{"formula": "Si3C2Ge", "sg": "Imm2", "xc": "DFT (PBEsol)", "mean density of states in a window of roughly ±0.2 eV centred on EF [states/eV per atom]": 0.133}
{"formula": "Co", "sg": "Fm-3m", "xc": "DFT (PBEsol)", "B0 [GPa]": 239, "measured": "bulk modulus = 182 GPa (300 K)"}
{"formula": "Cd2CrO4", "sg": "I4/mmm", "case": "under an applied pressure of 5 GPa", "xc": "DFT (PBE)", "change in cell volume [%]": -2.977}
{"formula": "SnCdSSe", "case": "two-dimensional structure, isotropic in-plane strain of -1.6%", "xc": "DFT (PBEsol)", "mean nearest-neighbor separation [angstrom]": 2.566, "distance between the outermost atomic planes [angstrom]": 2.739, "minimum first-shell distance around Cd [angstrom]": 2.501, "maximum first-shell Cd–neighbour separation r_max [angstrom]": 2.601}
{"formula": "FeSbAs", "sg": "Pmn21", "case": "+1% biaxial strain in the (001) plane, other dimensions held", "xc": "PET-OMAD-S (machine-learned potential)", "energy relative to the unstrained structure [meV/atom]": 3.132, "mean biaxial stress (tension positive) [GPa]": 2.871}
{"formula": "NaFeS2O8", "sg": "P-3m1", "xc": "r2SCAN meta-GGA", "maximum spin magnetic moment on a single atom [Bohr magnetons]": 4.200}
{"formula": "GeSn4", "sg": "R-3m", "case": "uniaxial strain ε = +2.4% along [010]", "xc": "DFT-LDA", "volume per atom [Å³ per atom]": 32.3}
{"formula": "ZrVC2", "sg": "P4/mmm", "xc": "r2SCAN meta-GGA", "Fermi-level density of states [states/eV per atom]": 0.486, "average electron speed at the Fermi level [10⁵ m/s]": 4.084}
{"formula": "WO2", "case": "two-dimensional structure", "xc": "HSE06 hybrid DFT", "electron affinity [eV]": 4.84}
{"formula": "Li2PdH4", "sg": "I4/mmm", "case": "+3% biaxial strain in the (001) plane", "xc": "HSE06@PBE", "calculated direct gap Eg,dir [eV]": 3.290}
{"formula": "GaAl3N4", "sg": "P-43m", "xc": "DFT (PBE)", "calculated bandgap energy [eV]": 3.43, "measured": "GaAl3N4 (alloy, P63mc): band gap = 5.2 eV (film, doped, 295 K, photoluminescence)"}
{"formula": "delafossite CuTaN2", "sg": "R-3m", "xc": "RPBE+U", "hole effective mass (harmonic mean over directions) [mₑ]": 0.327}